{"compound": "ZrMoC", "space_group": "P31m, No. 157", "method": "DFT-PBEsol", "density [g/cm³]": 7.853, "mean nearest-neighbor separation [Å]": 2.164, "lattice parameter along the a axis [Å]": 5.406, "unit cell dimension c [Å]": 4.994}
{"compound": "cubic sodium tungstate", "system": "+1.6% biaxial strain in the (001) plane", "method": "DFT-PBE", "density [g/cm³]": 4.827, "mean nearest-neighbor separation [Å]": 1.978, "minimum first-shell distance around Na [Å]": 2.404, "d_max from Na to its first coordination shell [Å]": 2.482, "perpendicular strain ε⊥ along the (001) normal [%]": -1.023}
{"compound": "ordered Si0.5Ge0.5O2", "space_group": "F-43m, No. 216", "method": "DFT-PBE", "density [g/cm³]": 2.325, "mean nearest-neighbor separation [Å]": 1.645}
{"compound": "cubic strontium titanate", "system": "+1% biaxial strain in the (001) plane", "experimental value": "unstrained SrTiO3 (Pm-3m): density = 5.12 g/cm³ (293 K)", "method": "DFT-PBEsol", "density [g/cm³]": 5.080, "mean nearest-neighbor separation [Å]": 2.114, "minimum first-shell distance around Ti [Å]": 1.937, "d_max from Ti to its first coordination shell [Å]": 1.967, "perpendicular strain ε⊥ along the (001) normal [%]": -0.573}
{"compound": "Ca2HfVO6", "space_group": "P4/mmm, No. 123", "method": "DFT-PBEsol", "density [g/cm³]": 5.528, "mean nearest-neighbor separation [Å]": 2.071, "lattice parameter along the a axis [Å]": 3.953, "unit cell dimension c [Å]": 7.797, "⟨d⟩ from the Hf site to its 6 NNs [Å]": 2.004}
{"compound": "TiTaO4", "space_group": "Cmmm, No. 65", "method": "DFT-r2SCAN", "density [g/cm³]": 7.207, "mean nearest-neighbor separation [Å]": 2.004, "lattice parameter along the a axis [Å]": 6.625, "cell parameter along the b axis [Å]": 6.743, "unit cell dimension c [Å]": 3.021, "⟨d⟩ from the Ti site to its 6 NNs [Å]": 2.014}
{"compound": "SnPbS2", "space_group": "P4/nmm, No. 129", "experimental value": "SnPbS2 (teallite, Pnma): density = 6.567 g/cm³ (calculated from X-ray cell)", "method": "DFT-PBEsol", "density [g/cm³]": 6.569, "mean nearest-neighbor separation [Å]": 2.864, "lattice parameter along the a axis [Å]": 4.110, "unit cell dimension c [Å]": 11.67, "⟨d⟩ from the S site to its 6 NNs [Å]": 2.910}
{"compound": "calcite-type gallium borate", "space_group": "R-3c, No. 167", "experimental value": "a = 4.566, c = 14.176 Å (100 K, diffraction)", "method": "DFT-PBEsol", "density [g/cm³]": 4.952, "mean nearest-neighbor separation [Å]": 1.505, "lattice parameter along the a axis [Å]": 4.590, "unit cell dimension c [Å]": 14.17, "⟨d⟩ from the Ga site to its 6 NNs [Å]": 1.996}